DFT results

Formula	Symmetry	System	Functional	Remark	Result	measured
tetragonal MoGaSb	I4mm	fixed MoAlSb cell	r2SCAN meta-GGA	doubtful	resistivity ρ at 300 K 42.1 μΩ·cm	-
orthorhombic ordered MgSe0.25Te0.75	Pmn2_1	-	DFT (PBEsol)	-	theoretical bandgap energy 2.34 eV	-
triclinic Ca2TlInBr5Cl	P1	-	HSE06 hybrid DFT	-	theoretical bandgap energy 4.32 eV	-
tetragonal Na3UO4	I4/mmm	-	HSE06 hybrid DFT	-	largest local spin magnetic moment μ_spin 0.800 μB	-
rhombohedral CaNiF6	R-3	+4.5% strain applied along the [1-100] axis	HSE06 hybrid DFT	-	atomic volume 14.1 Å3/atom	-
Ir2In2B	Immm	at 3 GPa	r2SCAN meta-GGA	-	average DOS within approximately ±0.2 eV of the Fermi level 0.298 states/eV per atom	-
tetragonal Sr2CdO2ClBr	I4mm	-	DFT (PBEsol)	-	hole eff. mass (directional harmonic avg.) 0.602 mₑ; Voigt–Reuss–Hill shear modulus 24.40 GPa; VRH Young's modulus 64.44 GPa; C11 127.7 GPa; C12 69.54 GPa	-
Ir2PtNi	I-4m2	-	HSE06 hybrid DFT	-	atomic volume 13.4 Å3/atom	-
monoclinic ordered Cd0.6Zn0.4Se0.6S0.2Te0.2	Cm	uniaxial [010] strain of +2%, laterally clamped	r2SCAN meta-GGA	without LO-TO splitting	highest phonon wavenumber at q = 0 (without LO–TO splitting) 292 cm⁻¹	-
CaBe5As4	P-3m1	-	DFT (PBEsol)	without LO-TO splitting	highest phonon wavenumber at q = 0 (without LO–TO splitting) 509 cm⁻¹	-
rhombohedral ordered In0.5Ga0.5P0.5Sb0.5	R3m	-	r2SCAN meta-GGA	-	volumetric mass density 5.112 g/cc; average nearest-neighbor distance ⟨d_NN⟩ 2.575 Å; a-axis lattice constant 4.253 Å; lattice constant c 41.97 Å; mean Ga-site bond distance (CN = 4) 2.597 Å	-
trigonal InAl2N3	P3m1	-2% strain applied along the [0001] axis	r2SCAN meta-GGA	-	a-axis lattice constant 3.241 Å; lattice constant c 7.864 Å; volumetric mass density 4.894 g/cc; average nearest-neighbor distance ⟨d_NN⟩ 1.904 Å; minimum first-shell distance around N 1.836 Å; first-shell N bond distance (max.) 2.155 Å	-
WCoPt	Imm2	+2% uniaxial strain along [010]	OFR2	-	average DOS within approximately ±0.2 eV of the Fermi level 0.781 states/eV per atom; mean Fermi speed 4.077 10⁵ m/s; strain-induced change in total energy 3.340 meV atom⁻¹; longitudinal stress in uniaxial tension (+) or compression (−) 4.229 GPa	-
tetragonal gadolinium vanadate (GdVO4)	P4/nbm	-2% strain applied along the [110] axis	HISS	-	frequency of the lowest Γ-point optical mode (negative values denote imaginary frequencies) 110.0 cm⁻¹	-
hexagonal TaNb2N3	P-62c	-	r2SCAN meta-GGA	-	average DOS within approximately ±0.4 eV of the Fermi level 0.141 states/eV per atom; frequency of the highest optical mode at Γ in the computed cell 685.9 cm⁻¹; E_mix (ref. TaN and NbN, both P-62m) -4.619 meV atom⁻¹	-
CoNiAgIr	Pmm2	-0.5% uniaxial strain along [010]	DFT (PBEsol)	-	frequency of the lowest Γ-point optical mode (negative values denote imaginary frequencies) 102.0 cm⁻¹	-
HfNiP	P-6m2	-1.2% biaxial strain in the (0001) plane	DFT (PBEsol)	-	atomic volume 13.9 Å3/atom	-
BaSrGa2Sn2	P4mm	on the lattice of BaSrGa2Al2	HSE06 hybrid DFT	-	theoretical bandgap energy 0.00 eV	-
monoclinic ordered Hg0.75Zn0.25Te	Pm	uniaxial [100] strain of -3.6%, laterally clamped	HSE06 hybrid DFT	-	theoretical E_g^dir 0.591 eV	-
triclinic SrLaZnNbO6	P1	fixed BaLaZnNbO6 cell	SevenNet-0 (machine-learned potential)	without LO-TO splitting	highest phonon wavenumber at q = 0 (without LO–TO splitting) 696 cm⁻¹	-
Ru2PtCuAl2	C2	-	SOGGA11	-	atomic volume 14.0 Å3/atom	-
rhombohedral Li7TaO6	R3	+2.4% strain applied along the [0001] axis	AM05	-	atomic volume 9.4 Å3/atom	-
4H-ZnS	P63mc	at 2.5 GPa	CHGNet 0.3.0 (machine-learned potential)	-	atomic volume 19.6 Å3/atom	ZnS (4-layer polytype, P63mc) at ambient pressure: volume = 19.81 Å³/atom (diffraction)
Na2Ag2ThS4	C2/m	-	mTASK	-	electron band mass 1.23 mₑ	-